Simulation summary

compound	symmetry	case	functional	remark	result	measured
AuCuAl₄	I422, tetragonal	uniaxial strain ε = +1% along [001]	DFT (PBEsol)	-	length of lattice vector a 6.139 Å; lattice constant c 5.117 Å; mass per unit volume 6.345 g/cm3; average nearest-neighbour interatomic distance 2.623 Å; shortest Al–X distance (X in the first shell) 2.655 Å; longest Al bond length in the first coordination shell 2.666 Å	-
CuCo₇	P4/mmm, tetragonal	-	DFT (PBEsol)	-	mass per unit volume 9.312 g/cm3; average nearest-neighbour interatomic distance 2.455 Å; length of lattice vector a 3.497 Å; lattice constant c 6.942 Å; average nearest-neighbor distance at the 12-coordinate Cu site 2.477 Å	-
marcasite-type RuAs₂	-	-	HSE06@PBE	doubtful: the k-points may have missed a band edge, or a crossing of bands	computed electronic band gap 0.94 eV	optical gap = 0.8 eV (powder, 295 K, approximate, diffuse reflectance)
NbW2MoSi8	P2/m	+2.25% biaxial strain in the (010) plane, other dimensions held	DFT (LDA)	-	average nearest-neighbour interatomic distance 2.636 Å; shortest Mo–X distance (X in the first shell) 2.635 Å; longest Mo bond length in the first coordination shell 2.692 Å	-
Ta₂CN	P3m1, trigonal	biaxially strained by -1% in the (0001) plane	DFT (PBE)	-	atomic volume 13.5 Å3/atom	-
HfSiC₂	P6₃mc, hexagonal	biaxially strained by -0.8% in the (0001) plane	DFT (PBE)	-	electron effective mass m* 0.30 m₀	-
δ-Al3Pd2	P-3m1	-	MACE-MPA-0 (machine-learned potential)	-	atomic volume 16.2 Å3/atom	-
cubic TiO₂	Fm-3m, cubic	-	DFT (r2SCAN)	-	atomic volume 9.2 Å3/atom	TiO2 (P42/mnm): volume = 10.39 Å³/atom (diffraction)
Ba2SeS	P4/mmm	+3.6% biaxial strain in the (001) plane	GW (G0W0 from LDA)	-	computed electronic band gap 3.18 eV	-
Li₁₃Sn₅	P-3m1, trigonal	-	AM05	-	N(E) within ~0.4 eV of EF 0.188 states/eV per atom	-
LaGe₂TaO₈	I-4m2, tetragonal	-	MACE-MPA-0 (machine-learned potential)	-	lowest ω_opt(Γ) (< 0 if imaginary) 83.62 cm-1	-
Ca₂PH	P3m1, trigonal	in the unit cell of Sr₂PH	DFT (PBEsol)	-	average nearest-neighbour interatomic distance 2.664 Å; Ca-site bond distance averaged over the first neighbor shell 2.896 Å	-
CsRbMnHgF₆	P4₂/mmc, tetragonal	-	DFT (PBEsol)	-	formation enthalpy -2.29 eV/atom	-
FeNbSe4	Cm	-1% biaxial strain in the (100) plane	PBE+D3(BJ)	-	atomic volume 19.4 Å3/atom	-
NbMoS4	Cm	on the lattice of NbMoSe4	r2SCAN+rVV10	-	average nearest-neighbour interatomic distance 2.454 Å; average nearest-neighbor distance at the 3-coordinate S site 2.472 Å	-
GeSnO3	Pm-3m	on the lattice of GeTiO3	DFT (PBE)	-	compression modulus 248 GPa	-